Simulation summary

When MnFeTa₂O₈ (manganese iron tantalum oxide) [Cm] is calculated with LAK, the maximum spin magnetic moment on a single atom is 4.128 μ_B.

When In₃Al₃Sb₄As₂ [Cm] is calculated with MACE-MPA-0+D3(BJ) (machine-learned potential), the G_VRH is 21.38 GPa, the modulus of elasticity (Hill average) is 56.64 GPa, the largest normal-mode wavenumber at the simulation cell's Brillouin-zone center is 321.3 cm^-1, the VRH Poisson's ratio is 0.324, the estimated Vickers hardness (empirical correlation) is 3.229 GPa and the longitudinal wave speed cL in a polycrystal is 4.055 km/s.

When the (100) surface plane of K₄NaCl₅ (potassium sodium chloride) [C2/m] (12.8-Å-thick slab) is calculated with HSE06, the calculated minimum direct band gap is 4.720 eV.

We ran LDA on CdI2-type platinic oxide and found that its CBM effective mass is 0.87 m0.

When a neutral In vacancy in InLiO [Cmmm] (under -0.8% of biaxial strain in the (110) plane (on the ordered crystal's own axes), 24-atom cell) is calculated with LDA, the mean radial shift ⟨Δr⟩ of the defect's first neighbours (negative if inward) is 0.342 Å and the largest displacement of a host atom is 0.871 Å.

When the (110) surface of MnZn [Pm-3m] (17.0 Å film) is calculated with LDA (remark: not the ground state), the total magnetic moment per atom is 1.4 Bohr magnetons per atom.

When Gd2O3 (Ia-3) is measured, the band gap is 5.3 eV (bixbyite). We ran r2SCAN+D4 on Gd2O3 [Ia-3] and found that its calculated largest gap near EF is 3.817 eV and its calculated energy separation between the highest filled and lowest empty states is 3.817 eV.

When disilver selenide(010) surface [Cmcm] (15.5-Å-thick slab) is calculated with HSE06@PBE, the ionization potential (IP) is 5.8 eV.

We ran PBE on ScGa [Pm-3m] and found that its cell length a is 3.356 Å, its ρ is 5.039 g/cm^3, its avg. NN distance rNN is 2.906 Å and its minimum atomic pair distance r_min is 2.906 Å.

When the (112̄0) surface plane of MgCdS₂ (magnesium cadmium sulfide) [P3m1] (8.2-Å-thick slab) is calculated with r²SCAN, the CBM depth below vacuum is 3.6 eV.

We ran PET-OMAD-S (machine-learned potential) on GaAl₄P₃As₂(100) surface [Imm2] (4.0-Å-thick slab) and found that its surface energy is 0.7 J/m^2.

Experiment gives AlN (P63mc) an ionisation energy of 9.5 eV (air-exposed epitaxial film, unchanged after sputter and anneal, synchrotron ARUPS). When the (10-10) surface of wurtzite AlN [P63mc] (5.4 Å film) is calculated with PBEsol+D3(BJ), the ionization potential (IP) is 5.7 eV.

As measured, undoped WMoS4 (alloy, P63/mmc) has a band gap of 1.4 eV (photoluminescence at ambient conditions). We ran B3LYP on an Al_Mo center in WMoS₄ (tungsten molybdenum sulfide) [Pmmn] (Al doping level: 12.5%) (remark: doubtful) and found that its calculated largest gap near EF is 0.816 eV and its calculated energy separation between the highest filled and lowest empty states is 0.816 eV.

We ran PBEsol on Ga₃P₂As(010) surface [Imm2] (17.5-Å-thick slab) and found that its avg. NN distance rNN is 2.360 Å, its vertical distance between the film's topmost and bottommost nuclei is 16.01 Å and its minimum atomic pair distance r_min is 2.329 Å.

We ran PET-OMAD-S (machine-learned potential) on a Sb_Nb center in a sheet of niobium(IV) telluride (1 out of 12) and found that its ΔE_sub is 2.3 eV.

We ran PBE on the Co-Ni-Cu compound CoNiCu [Imm2] and found that its total magnetic moment per atom is 0.8 Bohr magnetons per atom.

When the (110) surface plane of Nb-Rh-Ga compound Nb₂RhGa [Pmmm] (9.3-Å-thick slab) is calculated with PBEsol, the electron work function is 4.7 eV.

We ran PBE on yttrium orthotantalate(001) surface [P2₁/c] (7.5-Å-thick slab) and found that its ionization potential (IP) is 6.1 eV.

We ran r²SCAN on an As_Se center in Cd₂SeTe [P3m1] (1 out of 9) and found that its ΔE_sub is 2.0 eV.

When the (100) surface plane of Nb-Mo compound Nb₂Mo₃ [C2/m] (6.5-Å-thick slab) is calculated with PBEsol (remark: doubtful: it includes the strain energy of another functional's geometry), the surface energy is 3.5 J/m^2.

We ran HSEsol on CeOS [P3m1] and found that its calculated minimum direct band gap is 1.046 eV.

When Na₄Ag₄Se₂TeS [I4mm] is calculated with PW91 (remark: doubtful: the gap is so narrow that the bands may be inverted), the CBM effective mass is 0.07 m0.

We ran PBEsol on fcc gold and found that its D(E) averaged from about 0.2 eV below to about 0.2 eV above EF is 0.292 states/eV per atom and its average Fermi velocity is 13.22 10⁵ m/s.

When a freestanding sheet of WMoO₆ (tungsten molybdenum oxide) [Pmn2₁] (2-layer-thick film) is calculated with r2SCAN+rVV10, the directionally averaged hole effective mass (harmonic mean) is 1.162 m0.